First-principles data

1. BP in P63/mmc, +1% axial strain in the [1-100] direction: DFT (PBEsol) theoretical bandgap energy 0.00 eV [lab value: unstrained BP (F-43m): band gap = 2.1 eV (indirect)]
2. In2SeS in P-6m2: GW (G0W0@PBE) theoretical bandgap energy 1.19 eV
3. NaK2Cl3 in P-3m1, -1.5% isotropic strain within the (0001) plane: DFT (PBE) theoretical bandgap energy 5.05 eV
4. beta-cristobalite SiO2 in Fd-3m, -2.4% axial strain in the [001] direction: r²SCAN+rVV10 theoretical bandgap energy 5.76 eV [lab value: unstrained SiO2 (quartz, P3121): band gap = 9.0 eV (approximate)]
5. KSbO2 in R-3m: rev-vdW-DF2 theoretical bandgap energy 0.18 eV
6. Ge2ZrHfO6 in Pmm2: HSE06@PBE theoretical bandgap energy 2.42 eV
7. TiWS3Se in P3m1, +0.75% biaxial strain in the (0001) plane: GFN1-xTB (tight binding) theoretical bandgap energy 0.00 eV
8. MoSiC2 in P63mc, +2% isotropic strain within the (0001) plane: DFT (PBEsol) theoretical bandgap energy 0.00 eV
9. NbBiAg2O6 in R-3, P = 2 GPa: AM05 (remark: doubtful: the gap is so narrow that the bands may be crossed or inverted) theoretical bandgap energy 0.09 eV
10. GeSb2S4 in R-3m, -1% isotropic strain within the (0001) plane: rVV10 theoretical bandgap energy 0.00 eV
11. CSi5N8 in I-4: PBE0@PBE theoretical bandgap energy 4.35 eV
12. Rb3As5O9 in P31m, with the lattice vectors of Cs3As5O9: HSE06 hybrid DFT theoretical bandgap energy 4.23 eV
13. NaCl-type ErSb: revPBE theoretical bandgap energy 0.00 eV
14. Pb2Sn2SeTe3 in P4/mmm: WC theoretical bandgap energy 0.00 eV
15. Ba3C in P63/mcm, +0.5% biaxial strain in the (0001) plane: DFT (PBE) theoretical bandgap energy 0.00 eV
16. BiBa3NaO6 in R-3c: DFT-LDA theoretical bandgap energy 2.06 eV
17. MoMgO4 in Cmcm: LAK theoretical bandgap energy 4.34 eV [lab value: MoMgO4 (C2/m): optical gap = 4.97 eV (the energy at which the edge's Urbach tails converge, from 100 to 500 K, by optical absorption, on a single crystal)]
18. Nb2Ti3N5 in R-3m, [11-20], [0001] shear strain component = +1.2%: DFT (PBEsol) theoretical bandgap energy 0.00 eV
19. SiS2 in P21/c: PBEsol0 theoretical bandgap energy 4.58 eV
20. PtRbCsCl6 in F-43m, P = 2 GPa: HSE06@PBE theoretical bandgap energy 3.09 eV
21. W3MoS4Te4 in Pm: r²SCAN+D3(BJ) theoretical bandgap energy 0.00 eV
22. ZnW6SiTe6 in P-6: DFT-LDA theoretical bandgap energy 0.00 eV
23. Bi4Te3SSe2 in Pm, -2% axial strain in the [001] direction: revPBE theoretical bandgap energy 0.48 eV
24. InScN2 in C2/c: DFT (PBE) theoretical bandgap energy 1.55 eV
25. BaMg2Sb2 in P-3m1: PBE0@PBE theoretical bandgap energy 2.00 eV
26. Mg2SbS2 in P63/mmc: PBE+D3(BJ) theoretical bandgap energy 0.00 eV
27. Sn3SrBa2O9 in P4/mmm, (001) biaxial strain, ε_∥ = +3%, ε_⊥ = 0: HSE06@PBE theoretical bandgap energy 2.01 eV
28. GeO2 in C2/c: rSCAN theoretical bandgap energy 4.25 eV [lab value: GeO2 (rutile, P42/mnm): band gap = 4.68 eV]
29. wurtzite MgTe: GW (G0W0@PBE) theoretical bandgap energy 3.56 eV [lab value: band gap = 3.49 eV (β, wurtzite, direct)]
30. GaInO3 in I4/mcm, P = 12 GPa: PBE0@PBE (remark: doubtful: the pseudopotential, basis or grid may have caused an error) theoretical bandgap energy 2.57 eV [lab value: GaInO3 (β-Ga2O3 type, C2/m) at ambient pressure: band gap = 3.3 eV (approximate)]
31. InGaBi2 in R3m, on the lattice of InGaSb2: HSE06 hybrid DFT theoretical bandgap energy 0.00 eV
32. TiC2O6 in C222: DFT (PBE) theoretical bandgap energy 2.70 eV